{"compound": "Ba4Ga2LuO10Y", "space_group": "P-1", "system": "temperature: 300", "method": "Boltzmann equation in the hybrid HSE06", "average κL at 300 K (HSE06, BTE) [W/m·K]": 1.83, "min. principal κL (300 K, BTE, HSE06) [W/m·K]": 1.54, "lattice thermal conductivity anisotropy ratio κ_max/κ_min at 300 K (BTE, HSE06)": 1.32, "average frequency-normalised phonon broadening at 300 K at the HSE06 level [%]": 3.9, "coherence (tunnelling) conductivity normalised to total κL at 300 K (HSE06 + BTE) [%]": 23.83}
{"compound": "Br3Li6Se4Ta", "space_group": "R3", "system": "temperature: 300", "method": "Boltzmann equation in the hybrid HSE06", "average κL at 300 K (HSE06, BTE) [W/m·K]": 2.34, "min. principal κL (300 K, BTE, HSE06) [W/m·K]": 2.31, "lattice thermal conductivity anisotropy ratio κ_max/κ_min at 300 K (BTE, HSE06)": 1.02, "average frequency-normalised phonon broadening at 300 K at the HSE06 level [%]": 2.8, "coherence (tunnelling) conductivity normalised to total κL at 300 K (HSE06 + BTE) [%]": 6.10}
{"compound": "AlMgPS", "space_group": "P3m1", "system": "temperature: 300", "method": "Boltzmann equation in the hybrid HSE06", "average κL at 300 K (HSE06, BTE) [W/m·K]": 40.19, "smallest principal value of the lattice thermal conductivity tensor at 300 K (HSE06) [W/m·K]": 31.0, "lattice thermal conductivity anisotropy ratio κ_max/κ_min at 300 K (BTE, HSE06)": 1.46, "HSE06 mean relative line width of the phonon modes at 300 K from the Peierls-Boltzmann equation [%]": 0.50, "coherence (tunnelling) conductivity normalised to total κL at 300 K (HSE06 + BTE) [%]": 0.14}
{"compound": "Au2CdS4Sn", "space_group": "P2/c", "system": "temperature: 300", "method": "Boltzmann equation in the hybrid HSE06", "average κL at 300 K (HSE06, BTE) [W/m·K]": 3.65, "smallest principal value of the lattice thermal conductivity tensor at 300 K (HSE06) [W/m·K]": 1.81, "HSE06 anisotropy ratio (max/min) of the lattice thermal conductivity at 300 K": 3.5, "average frequency-normalised phonon broadening at 300 K at the HSE06 level [%]": 2.7, "coherence (tunnelling) conductivity normalised to total κL at 300 K (HSE06 + BTE) [%]": 4.76}
{"compound": "La3O7Ta", "space_group": "Pnma", "system": "temperature: 300", "method": "Boltzmann equation in the hybrid HSE06", "average κL at 300 K (HSE06, BTE) [W/m·K]": 2.44, "min. principal κL (300 K, BTE, HSE06) [W/m·K]": 2.04, "lattice thermal conductivity anisotropy ratio κ_max/κ_min at 300 K (BTE, HSE06)": 1.47, "HSE06 mean relative line width of the phonon modes at 300 K from the Peierls-Boltzmann equation [%]": 3.64, "coherence (tunnelling) conductivity normalised to total κL at 300 K (HSE06 + BTE) [%]": 25.77}
{"compound": "O6Pt2V", "space_group": "P2/m", "system": "temperature: 300", "method": "Boltzmann equation in the hybrid HSE06", "remark": "without scattering by spins", "average κL at 300 K (HSE06, BTE) [W/m·K]": 38.82, "smallest principal value of the lattice thermal conductivity tensor at 300 K (HSE06) [W/m·K]": 15.19, "HSE06 anisotropy ratio (max/min) of the lattice thermal conductivity at 300 K": 5.1}
{"compound": "gallium monoxide (GaO)", "space_group": "Imm2", "system": "temperature: 300", "method": "Boltzmann equation in the hybrid HSE06", "average κL at 300 K (HSE06, BTE) [W/m·K]": 36.66, "min. principal κL (300 K, BTE, HSE06) [W/m·K]": 26.36, "lattice thermal conductivity anisotropy ratio κ_max/κ_min at 300 K (BTE, HSE06)": 1.83, "HSE06 mean relative line width of the phonon modes at 300 K from the Peierls-Boltzmann equation [%]": 0.68, "coherence (tunnelling) conductivity normalised to total κL at 300 K (HSE06 + BTE) [%]": 0.19}
{"compound": "Al2FeGaMg2O8", "space_group": "Imm2", "system": "temperature: 300", "method": "Boltzmann equation in the hybrid HSE06", "remark": "without scattering by spins", "average κL at 300 K (HSE06, BTE) [W/m·K]": 32.90, "min. principal κL (300 K, BTE, HSE06) [W/m·K]": 31.97, "lattice thermal conductivity anisotropy ratio κ_max/κ_min at 300 K (BTE, HSE06)": 1.09}
{"compound": "Ga3NaP4Sn", "space_group": "P3m1", "system": "temperature: 300", "method": "Boltzmann equation in the hybrid HSE06", "average κL at 300 K (HSE06, BTE) [W/m·K]": 7.93, "min. principal κL (300 K, BTE, HSE06) [W/m·K]": 1.34, "lattice thermal conductivity anisotropy ratio κ_max/κ_min at 300 K (BTE, HSE06)": 8.38, "HSE06 mean relative line width of the phonon modes at 300 K from the Peierls-Boltzmann equation [%]": 1.01, "coherence (tunnelling) conductivity normalised to total κL at 300 K (HSE06 + BTE) [%]": 0.98}
{"compound": "La2O10Se3", "space_group": "C2/c", "system": "temperature: 300", "method": "Boltzmann equation in the hybrid HSE06", "average κL at 300 K (HSE06, BTE) [W/m·K]": 0.78, "min. principal κL (300 K, BTE, HSE06) [W/m·K]": 0.64, "lattice thermal conductivity anisotropy ratio κ_max/κ_min at 300 K (BTE, HSE06)": 1.40, "average frequency-normalised phonon broadening at 300 K at the HSE06 level [%]": 6.4, "relative coherence contribution to the lattice thermal conductivity at 300 K (HSE06) [%]": 48}
{"compound": "delafossite cuprous aluminate", "space_group": "R-3m", "system": "temperature: 300, grain: 20", "method": "Boltzmann equation in the hybrid HSE06", "average κL at 300 K (HSE06, BTE) [W/m·K]": 61.00, "min. principal κL (300 K, BTE, HSE06) [W/m·K]": 53.20, "lattice thermal conductivity anisotropy ratio κ_max/κ_min at 300 K (BTE, HSE06)": 1.44, "HSE06 mean relative line width of the phonon modes at 300 K from the Peierls-Boltzmann equation [%]": 0.86, "coherence (tunnelling) conductivity normalised to total κL at 300 K (HSE06 + BTE) [%]": 0.24, "HSE06 mean lattice thermal conductivity κ_lat at 300 K including boundary scattering in 20 nm grains [W/m·K]": 16.3, "measured": "thermal conductivity = 3.5 W/(m K) (delafossite, 298 K)"}
{"compound": "CuHMgO5V", "space_group": "P212121", "system": "temperature: 300", "method": "Boltzmann equation in the hybrid HSE06", "remark": "without scattering by spins", "average κL at 300 K (HSE06, BTE) [W/m·K]": 2.28, "min. principal κL (300 K, BTE, HSE06) [W/m·K]": 1.74, "lattice thermal conductivity anisotropy ratio κ_max/κ_min at 300 K (BTE, HSE06)": 1.61}
{"compound": "NaCuO2", "space_group": "C2/m", "system": "temperature: 300", "method": "Boltzmann equation in the hybrid HSE06", "average κL at 300 K (HSE06, BTE) [W/m·K]": 17.11, "min. principal κL (300 K, BTE, HSE06) [W/m·K]": 3.79, "lattice thermal conductivity anisotropy ratio κ_max/κ_min at 300 K (BTE, HSE06)": 10.37, "HSE06 mean relative line width of the phonon modes at 300 K from the Peierls-Boltzmann equation [%]": 2.15, "coherence (tunnelling) conductivity normalised to total κL at 300 K (HSE06 + BTE) [%]": 1.57}
{"compound": "gallium antimonate (GaSbO4)", "space_group": "Cmmm", "system": "temperature: 300", "method": "Boltzmann equation in the hybrid HSE06", "average κL at 300 K (HSE06, BTE) [W/m·K]": 32.81, "smallest principal value of the lattice thermal conductivity tensor at 300 K (HSE06) [W/m·K]": 17.8, "lattice thermal conductivity anisotropy ratio κ_max/κ_min at 300 K (BTE, HSE06)": 2.52, "HSE06 mean relative line width of the phonon modes at 300 K from the Peierls-Boltzmann equation [%]": 0.94, "coherence (tunnelling) conductivity normalised to total κL at 300 K (HSE06 + BTE) [%]": 0.77}
{"compound": "Ga2O7Pt2", "space_group": "C2/m", "system": "temperature: 300", "method": "Boltzmann equation in the hybrid HSE06", "average κL at 300 K (HSE06, BTE) [W/m·K]": 23.20, "smallest principal value of the lattice thermal conductivity tensor at 300 K (HSE06) [W/m·K]": 3.67, "HSE06 anisotropy ratio (max/min) of the lattice thermal conductivity at 300 K": 13.8, "average frequency-normalised phonon broadening at 300 K at the HSE06 level [%]": 0.9, "coherence (tunnelling) conductivity normalised to total κL at 300 K (HSE06 + BTE) [%]": 1.27}
{"compound": "AlCsHg2Se4", "space_group": "P3121", "system": "temperature: 300", "method": "Boltzmann equation in the hybrid HSE06", "average κL at 300 K (HSE06, BTE) [W/m·K]": 0.36, "min. principal κL (300 K, BTE, HSE06) [W/m·K]": 0.14, "lattice thermal conductivity anisotropy ratio κ_max/κ_min at 300 K (BTE, HSE06)": 3.44, "HSE06 mean relative line width of the phonon modes at 300 K from the Peierls-Boltzmann equation [%]": 4.60, "coherence (tunnelling) conductivity normalised to total κL at 300 K (HSE06 + BTE) [%]": 36.00}
{"compound": "tungsten(VI) oxide (WO3)", "space_group": "P6", "system": "temperature: 300", "method": "Boltzmann equation in the hybrid HSE06", "average κL at 300 K (HSE06, BTE) [W/m·K]": 5.92, "smallest principal value of the lattice thermal conductivity tensor at 300 K (HSE06) [W/m·K]": 3.75, "HSE06 anisotropy ratio (max/min) of the lattice thermal conductivity at 300 K": 2.7, "average frequency-normalised phonon broadening at 300 K at the HSE06 level [%]": 1.8, "coherence (tunnelling) conductivity normalised to total κL at 300 K (HSE06 + BTE) [%]": 9.09}
{"compound": "N2WZn", "space_group": "P3m1", "system": "temperature: 300, grain: 100", "method": "Boltzmann equation in the hybrid HSE06", "average κL at 300 K (HSE06, BTE) [W/m·K]": 25.98, "min. principal κL (300 K, BTE, HSE06) [W/m·K]": 10.82, "lattice thermal conductivity anisotropy ratio κ_max/κ_min at 300 K (BTE, HSE06)": 3.10, "HSE06 mean relative line width of the phonon modes at 300 K from the Peierls-Boltzmann equation [%]": 1.09, "coherence (tunnelling) conductivity normalised to total κL at 300 K (HSE06 + BTE) [%]": 0.80, "orientationally averaged lattice thermal conductivity κ_lat with grain-boundary scattering (d = 100 nm, T = 300 K, HSE06-BTE) [W/m·K]": 15.95}
{"compound": "RbScO2", "space_group": "P63/mmc", "system": "temperature: 300", "method": "Boltzmann equation in the hybrid HSE06", "average κL at 300 K (HSE06, BTE) [W/m·K]": 8.50, "smallest principal value of the lattice thermal conductivity tensor at 300 K (HSE06) [W/m·K]": 6.66, "HSE06 anisotropy ratio (max/min) of the lattice thermal conductivity at 300 K": 1.4, "average frequency-normalised phonon broadening at 300 K at the HSE06 level [%]": 2.6, "coherence (tunnelling) conductivity normalised to total κL at 300 K (HSE06 + BTE) [%]": 2.54}
{"compound": "Ca2LaO6Ta", "space_group": "P21", "system": "temperature: 300", "method": "Boltzmann equation in the hybrid HSE06", "average κL at 300 K (HSE06, BTE) [W/m·K]": 1.91, "min. principal κL (300 K, BTE, HSE06) [W/m·K]": 1.82, "lattice thermal conductivity anisotropy ratio κ_max/κ_min at 300 K (BTE, HSE06)": 1.11, "HSE06 mean relative line width of the phonon modes at 300 K from the Peierls-Boltzmann equation [%]": 4.22, "coherence (tunnelling) conductivity normalised to total κL at 300 K (HSE06 + BTE) [%]": 29.00}
{"compound": "scheelite strontium tungstate", "system": "temperature: 300", "method": "Boltzmann equation in the hybrid HSE06", "average κL at 300 K (HSE06, BTE) [W/m·K]": 2.59, "min. principal κL (300 K, BTE, HSE06) [W/m·K]": 2.55, "lattice thermal conductivity anisotropy ratio κ_max/κ_min at 300 K (BTE, HSE06)": 1.02, "average frequency-normalised phonon broadening at 300 K at the HSE06 level [%]": 2.4, "coherence (tunnelling) conductivity normalised to total κL at 300 K (HSE06 + BTE) [%]": 9.49, "measured": "thermal conductivity = 3 W/(m K) (single crystal, 298 K)"}
{"compound": "Be3PdTe4", "space_group": "P42/mmc", "system": "temperature: 300", "method": "Boltzmann equation in the hybrid HSE06", "average κL at 300 K (HSE06, BTE) [W/m·K]": 24.59, "min. principal κL (300 K, BTE, HSE06) [W/m·K]": 9.48, "lattice thermal conductivity anisotropy ratio κ_max/κ_min at 300 K (BTE, HSE06)": 3.39, "HSE06 mean relative line width of the phonon modes at 300 K from the Peierls-Boltzmann equation [%]": 0.30, "coherence (tunnelling) conductivity normalised to total κL at 300 K (HSE06 + BTE) [%]": 0.47}
{"compound": "Cs2Cd3Te4", "space_group": "Ibam", "system": "temperature: 300", "method": "Boltzmann equation in the hybrid HSE06", "average κL at 300 K (HSE06, BTE) [W/m·K]": 0.35, "min. principal κL (300 K, BTE, HSE06) [W/m·K]": 0.23, "lattice thermal conductivity anisotropy ratio κ_max/κ_min at 300 K (BTE, HSE06)": 1.75, "average frequency-normalised phonon broadening at 300 K at the HSE06 level [%]": 4.8, "relative coherence contribution to the lattice thermal conductivity at 300 K (HSE06) [%]": 27}
{"compound": "zircon-type yttrium arsenate", "system": "temperature: 300", "method": "Boltzmann equation in the hybrid HSE06", "average κL at 300 K (HSE06, BTE) [W/m·K]": 12.41, "min. principal κL (300 K, BTE, HSE06) [W/m·K]": 10.25, "lattice thermal conductivity anisotropy ratio κ_max/κ_min at 300 K (BTE, HSE06)": 1.63, "HSE06 mean relative line width of the phonon modes at 300 K from the Peierls-Boltzmann equation [%]": 1.23, "coherence (tunnelling) conductivity normalised to total κL at 300 K (HSE06 + BTE) [%]": 3.40}
{"compound": "Cu5ZnPt2O8", "space_group": "Immm", "system": "temperature: 300", "method": "Boltzmann equation in the hybrid HSE06", "remark": "without scattering by spins", "average κL at 300 K (HSE06, BTE) [W/m·K]": 24.75, "min. principal κL (300 K, BTE, HSE06) [W/m·K]": 17.24, "lattice thermal conductivity anisotropy ratio κ_max/κ_min at 300 K (BTE, HSE06)": 1.75}
{"compound": "Y3ScO6", "space_group": "Ia-3", "system": "temperature: 300", "method": "Boltzmann equation in the hybrid HSE06", "average κL at 300 K (HSE06, BTE) [W/m·K]": 8.26, "smallest principal value of the lattice thermal conductivity tensor at 300 K (HSE06) [W/m·K]": 8.30, "lattice thermal conductivity anisotropy ratio κ_max/κ_min at 300 K (BTE, HSE06)": 1.00, "HSE06 mean relative line width of the phonon modes at 300 K from the Peierls-Boltzmann equation [%]": 1.80, "coherence (tunnelling) conductivity normalised to total κL at 300 K (HSE06 + BTE) [%]": 10.00}
{"compound": "PtSSi", "space_group": "P213", "system": "temperature: 300", "method": "Boltzmann equation in the hybrid HSE06", "average κL at 300 K (HSE06, BTE) [W/m·K]": 46.90, "min. principal κL (300 K, BTE, HSE06) [W/m·K]": 46.90, "lattice thermal conductivity anisotropy ratio κ_max/κ_min at 300 K (BTE, HSE06)": 1.00, "HSE06 mean relative line width of the phonon modes at 300 K from the Peierls-Boltzmann equation [%]": 0.20, "coherence (tunnelling) conductivity normalised to total κL at 300 K (HSE06 + BTE) [%]": 0.12}
{"compound": "delafossite cuprous ferrite", "space_group": "R-3m", "system": "temperature: 300", "method": "Boltzmann equation in the hybrid HSE06", "remark": "without scattering by spins", "average κL at 300 K (HSE06, BTE) [W/m·K]": 24.53, "min. principal κL (300 K, BTE, HSE06) [W/m·K]": 19.10, "lattice thermal conductivity anisotropy ratio κ_max/κ_min at 300 K (BTE, HSE06)": 1.85, "measured": "thermal conductivity = 6 W/(m K) (304 K)"}
{"compound": "Y3TaO7", "space_group": "C2221", "system": "temperature: 300", "method": "Boltzmann equation in the hybrid HSE06", "average κL at 300 K (HSE06, BTE) [W/m·K]": 3.02, "min. principal κL (300 K, BTE, HSE06) [W/m·K]": 2.44, "lattice thermal conductivity anisotropy ratio κ_max/κ_min at 300 K (BTE, HSE06)": 1.64, "average frequency-normalised phonon broadening at 300 K at the HSE06 level [%]": 3.6, "relative coherence contribution to the lattice thermal conductivity at 300 K (HSE06) [%]": 21}
{"compound": "As5Sn2", "space_group": "C2/m", "system": "temperature: 300", "method": "Boltzmann equation in the hybrid HSE06", "average κL at 300 K (HSE06, BTE) [W/m·K]": 6.98, "min. principal κL (300 K, BTE, HSE06) [W/m·K]": 1.65, "lattice thermal conductivity anisotropy ratio κ_max/κ_min at 300 K (BTE, HSE06)": 10.02, "HSE06 mean relative line width of the phonon modes at 300 K from the Peierls-Boltzmann equation [%]": 0.56, "coherence (tunnelling) conductivity normalised to total κL at 300 K (HSE06 + BTE) [%]": 1.13}
{"compound": "AlAuBe2O4", "space_group": "P-3m1", "system": "temperature: 300", "method": "Boltzmann equation in the hybrid HSE06", "average κL at 300 K (HSE06, BTE) [W/m·K]": 52.63, "smallest principal value of the lattice thermal conductivity tensor at 300 K (HSE06) [W/m·K]": 19.74, "HSE06 anisotropy ratio (max/min) of the lattice thermal conductivity at 300 K": 3.5, "average frequency-normalised phonon broadening at 300 K at the HSE06 level [%]": 0.6, "coherence (tunnelling) conductivity normalised to total κL at 300 K (HSE06 + BTE) [%]": 1.00}
{"compound": "FO4Tm3", "space_group": "R-3m", "system": "temperature: 300", "method": "Boltzmann equation in the hybrid HSE06", "average κL at 300 K (HSE06, BTE) [W/m·K]": 2.74, "min. principal κL (300 K, BTE, HSE06) [W/m·K]": 2.01, "lattice thermal conductivity anisotropy ratio κ_max/κ_min at 300 K (BTE, HSE06)": 1.55, "HSE06 mean relative line width of the phonon modes at 300 K from the Peierls-Boltzmann equation [%]": 4.32, "coherence (tunnelling) conductivity normalised to total κL at 300 K (HSE06 + BTE) [%]": 19.62}